Calculated properties

We ran LDA on CoAl3 in P4/mmm (+2.4% biaxial strain in the (001) plane, other dimensions held) and found that its lowest zone-centre optic mode frequency (negative when imaginary) is 76.84 cm⁻¹.

We ran PBE on Sn2Ag3Pd3 in Pmm2, No. 25 (applied [010]–[100] shear of +2.25%) and found that its N(E) within ~0.2 eV of EF is 0.404 states/eV per atom, its strain-induced change in total energy is 0.657 meV atom⁻¹ and its τ_shear is 0.555 GPa.

We ran MACE-MPA-0 (machine-learned potential) on Zr2Hf3CN4 in Immm, No. 71 ((001) plane strained biaxially by +3.6%) and found that its volume is 12.6 Å³/atom.

When AlScLa2O6 in P4/mmm, No. 123 is calculated with HSEsol, the calculated direct gap Eg,dir is 4.278 eV.

When MnNbP in Pnma, No. 62 is calculated with LAK (remark: doubtful: it includes the strain energy of another functional's geometry), the E_f is -0.67 eV atom⁻¹.

We ran optB86b-vdW on BiPb2ScO6 in P4/mmm, No. 123 (remark: doubtful: it includes the strain energy of another functional's geometry) and found that its E_f is -1.76 eV atom⁻¹.

We ran r2SCAN on MoReTe4 in P-6m2 and found that its N(E) within ~0.2 eV of EF is 0.329 states/eV per atom, its near-EF spin polarization is 74.98 % and its largest local magnetic moment (spin contribution) is 0.840 μB.

When Ag3Cl2Br in P-6m2, No. 187 is calculated with MACE-MPA-0 (machine-learned potential) (remark: without LO-TO splitting), the maximum zone-center phonon frequency (no LO-TO splitting) is 202 cm⁻¹.

We ran rev-vdW-DF2 on MoTaSeSTe2 in P3m1, No. 156 and found that its volume is 22.8 Å³/atom.

When WCr3N4 in P-6m2 (-2.4% biaxial strain in the (11-20) plane) is calculated with PBE (remark: doubtful), the (11-20) out-of-plane strain is 1.607 %.

We ran rigid-ion Morse (force field) on TiZrSr2O6 in I4/m, No. 87 (under uniaxial strain of -0.5% in the [001] direction) and found that its strain-induced change in total energy is 0.225 meV atom⁻¹ and its uniaxial normal stress (compression negative) is -1.114 GPa.

We ran LDA on HfSi2N4 in Pm, No. 6 (under uniaxial strain of -1% in the [010] direction) and found that its strain-induced change in total energy is 1.335 meV atom⁻¹ and its uniaxial normal stress (compression negative) is -3.506 GPa.

When Ag3Li3PAs in P3m1, No. 156 (pressurized to 20 GPa) is calculated with PBEsol, the calculated E_gap is 0.00 eV.

When a sheet of MgSnS2 (+1% uniaxial strain along a shortest lattice vector) is calculated with r2SCAN, the calculated E_gap is 1.90 eV.

When TiRuC in P-62m is calculated with PBE, the mass density is 8.021 g cm⁻³, the mean NN distance is 2.286 angstrom, the lattice constant a is 6.055 angstrom, the cell length c is 3.149 angstrom and the mean bond length between the Ti site and its 11 nearest neighbours is 2.552 angstrom.

When GaP (gallium monophosphide) in R-3m, No. 166 ((11-20) plane strained biaxially by -1%) is calculated with GFN1-xTB (tight binding), the volume is 23.3 Å³/atom. When unstrained GaP (F-43m) is measured, the volume is 20.24 Å³/atom (diffraction).

We ran PBE on Cr2GdKO6 in P4/mmm, No. 123 (in the KGdMo2O6 lattice) and found that its N(E) within ~0.2 eV of EF is 0.622 states/eV per atom and its largest local magnetic moment (spin contribution) is 6.789 μB.

We ran PBEsol on Ga3P2As in P3m1, No. 156 (applied [11-20]–[0001] shear of +4.5%) and found that its mean NN distance is 2.364 angstrom, its shortest Ga–neighbor distance in the first coordination shell is 2.352 angstrom and its longest Ga bond length in the first coordination shell is 2.447 angstrom.

When ZnMgO2 in R-3m, No. 166 is calculated with PET-OMat-S (machine-learned potential) (remark: without LO-TO splitting), the maximum zone-center phonon frequency (no LO-TO splitting) is 520 cm⁻¹.

We ran revPBE on Ti3HfO8 in C222, No. 21 and found that its calculated E_gap is 2.38 eV.

When TaInS2Se2 in Pm, No. 6 ((100) plane strained biaxially by +0.5%) is calculated with PBE+D3(BJ) (remark: without LO-TO splitting), the maximum zone-center phonon frequency (no LO-TO splitting) is 327 cm⁻¹.

We ran PBE on NaCsF2 in R-3m, No. 166 (+1.5% biaxial strain in (0001), no Poisson relaxation) and found that its low-frequency dielectric constant is 15.9.

When SnHfTe2Se2 in C2, No. 5 is calculated with PBE, the lowest zone-centre optic mode frequency (negative when imaginary) is 20.85 cm⁻¹.

When Mo3Ti in Cmmm, No. 65 is calculated with EAM (force field), the lowest zone-centre optic mode frequency (negative when imaginary) is 102.5 cm⁻¹.

We ran WC on MnCr2O4 in I41md (+1.5% biaxial strain in the (100) plane) and found that its calculated direct gap Eg,dir is 1.198 eV. As measured, unstrained MnCr2O4 (Fd-3m) has a band gap of 2.5 eV (single crystal, 10 K, optical conductivity onset from reflectivity).

When NbP (niobium monophosphide) in I41md, No. 109 is calculated with LDA, the elastic constant C44 is 113.3 GPa, the isotropic Poisson ratio (VRH) is 0.266, the polycrystalline longitudinal sound velocity is 7.383 km s⁻¹, the aggregate shear-wave velocity VS is 4.167 km s⁻¹ and the ΘD (elastic) is 556.3 K. In the lab, it shows a C44 of 109 GPa (tetragonal non-centrosymmetric, single crystal, 77 K, ultrasound pulse-echo).

We ran GW (G0W0@PBE) on β-carborundum ((111) plane strained biaxially by +2%) and found that its calculated E_gap is 2.07 eV. Measurements on unstrained SiC (3C, F-43m) find a band gap of 2.2 eV (bulk).

We ran PBE on an atomically thin sheet of Sc2SSeTe and found that its mh* (harmonic average over directions) is 0.186 m_e.

When TaLaO2S2 in R-3m, No. 166 is calculated with SevenNet-l3i5 (machine-learned potential), the E_f is -1.86 eV atom⁻¹.

We ran LDA on TiSiC2 in P63mc, No. 186 ((0001) plane strained biaxially by +3%) and found that its lowest zone-centre optic mode frequency (negative when imaginary) is 101.8 cm⁻¹.

We ran PBE on AlIn6Sb7 in Cm, No. 8 (in the Ga6AlSb7 lattice) and found that its mh* (harmonic average over directions) is 0.095 m_e.

We ran PBE on MnFe2Co4Ni5 in Pmm2 (+1.6% biaxial strain in the (001) plane, other dimensions held) and found that its net spin moment is 1.50 μB per atom.